r2SCAN+U+rVV10 predicts that tetragonal cesium manganese chloride Cs₄Mn₃Cl₁₀ (I4/mmm, No. 139) has a largest atomic moment of 4.48 μB, a magnetisation of 0.00 T and a lead of parallel spins over the best other order of -32 meV per magnetic atom.

r2SCAN+rVV10 predicts that cubic ordered Hg₀.₂₅Cd₀.₇₅Se (P4̄3m, No. 215) has a shear modulus of 14 GPa and a Young's modulus of 38 GPa.

r2SCAN predicts that tetragonal Al₂CS (P4̄m2, No. 115) has a volume of 15 Å³ per atom.

r2SCAN gives hexagonal ThNi₂Al₃ intermetallic (P6/mmm, No. 191) a spin polarisation of the current, negative for the minority spin of 0.00 %, a lowest plasma frequency of any direction of 4.28 eV, a highest plasma frequency of any direction of 5.01 eV, a resistivity times mean free path of 13.1 10⁻¹⁶ Ω m², a resistivity times mean free path, along the best axis of 11.6 10⁻¹⁶ Ω m² and a resistivity times mean free path, along the worst axis of 17.9 10⁻¹⁶ Ω m².

r2SCAN gives W2NiP3 (C2/m) a magnetic moment of 0.0 μB per atom.

rev-vdW-DF2 predicts that trigonal BaSn₂ intermetallic (P3̄m1, No. 164) has a volume of 35 Å³ per atom. In the lab, it shows a volume of 34.65 Å³/atom (293 K, diffraction).

r2SCAN, with faces that a learned potential relaxed and DFT didn't gives FeCo6Ga3 (P21/m) a formation energy of a 5 nm particle, from slabs that a learned potential relaxed and DFT didn't of 0.053 eV per atom.

RPBE predicts that hexagonal palladium boride Pd₇B₃ (101̄0) (P6₃mc, No. 186) (remark: on (10−10), next to Pd) has a barrier to splitting gaseous O2 in RPBE of 0.04 eV.